MgBe$_{12}$C$_{5}$N$_{2}$ in P-3m1, No. 164; an optimally tuned hybrid (PBE-based); calculated lowest direct band gap minus fundamental band gap from the optimally tuned hybrid: 2.13 eV; SR exact-exchange weight from optimal tuning: 29.1 %; ⟨r²⟩ − ⟨r⟩² of the Wannier function used for tuning: 1.91 Å²
Ag$_{2}$CdSiTeSe$_{3}$ in Cm, No. 8; r²SCAN+rVV10; atomic volume: 26.5 Å^3/atom
BaLa$_{2}$O$_{4}$ in Pnma, No. 62; DFT-r2SCAN; calculated energy gap: 3.59 eV
TiGaAl$_{2}$ in I4/mmm, No. 139; DFT-r2SCAN; B$_{0}$: 115 GPa
(101)-oriented NbZnGaAl surface in I-4m2, No. 119; DFT-r2SCAN; surface energy: 1.83 J m-2
Sc$_{2}$ZrRu$_{2}$CuAg in I4mm, No. 107; DFT-r2SCAN; magnetic moment: 0.00 μB/atom
CsHf$_{11}$Bi$_{3}$ in P-3m1, No. 164; r²SCAN+rVV10; formation energy from the elements: -0.07 eV per atom
GaGeSe in R-3m, No. 166; DFT-HSE06; calculated energy gap: 1.03 eV
B2 CoGa in Pm-3m, (110) surface, slab: large; the study of adsorption in BEEF-vdW (on RPBE's structures); σ$_{BEEF}$-vdW(ΔE$_{ads}$(H)): 0.09 eV; σ$_{BEEF}$-vdW(ΔE$_{ads}$(S)): 0.19 eV; BEEF-vdW ensemble standard deviation of E$_{ads}$(H) − E$_{ads}$(S): 0.15 eV
SiNF in R3m, No. 160; r²SCAN+rVV10; sliding barrier ΔE$_{slide}$: 1.67 meV/Å²
BaSi$_{2}$O$_{2}$N$_{2}$ in P2$_{1}$/c, No. 14; DFT-HSE06; calculated min. direct gap: 5.36 eV
BeB$_{2}$O$_{4}$ in P1, No. 1; DFT-r2SCAN; atomic volume: 7.1 Å^3/atom
Er3CoI3 in P21/m, (10-2) surface, no spin; r²SCAN+rVV10; surface energy: 0.26 J m-2
(10-10)-oriented Ru$_{3}$B$_{2}$ surface in P-62m, No. 189; DFT-r2SCAN; surface energy: 3.18 J m-2
TeO$_{3}$ in Fd-3m, No. 227; the study of doping limits (r²SCAN+rVV10, against HSE06's band edges); E$_{CBM}$ − E$_{pin}$ for n-type doping: -2.89 eV
Be$_{2}$V$_{2}$O$_{7}$ in P-1, No. 2; r²SCAN+rVV10; ρ: 3.50 g/cm³; energy relative to the most stable decomposition products: 79 meV per atom; cohesive energy (E$_{coh}$): 6.03 eV per atom
Cs$_{2}$Au$_{3}$Sb$_{3}$ in C2, No. 5; r²SCAN+rVV10; atomic volume: 33.7 Å^3/atom
VO in Fm-3m, No. 225; DFT-r2SCAN; formation energy from the elements: -2.20 eV per atom [measured: formation enthalpy -431.8 kJ/mol (face-centred cubic, 298 K)]
Hg$_{2}$SiTe$_{4}$ in I-4, No. 82; r²SCAN+rVV10; calculated energy gap: 0.89 eV
(001)-oriented RbLiO surface in Pnma, No. 62; DFT-r2SCAN; VBM depth below vacuum (semi-local functional): 2.04 eV; EA (semi-local DFT): -0.97 eV
Cu3Au-type ScPt$_{3}$; DFT-r2SCAN; formation energy from the elements: -1.12 eV per atom [measured: formation enthalpy -380 kJ/mol]
Sr3LaAsSe3 in I-43m, (310) surface; r²SCAN+rVV10; surface energy: 0.72 J m-2
Cs$_{2}$Ag in P-3m1, No. 164; r²SCAN+rVV10 (remark: the magnetic order is undecided); maximum magnetic moment on an individual atom: 0.03 μB; volume magnetization μ$_{0M}$: 0.03 T; modulus of the electron spin polarization P(E$_{F}$): 3 %
(101)-oriented BaPrAlTiO$_{6}$ surface in P4mm, No. 99; DFT-r2SCAN; surface energy: 1.35 J m-2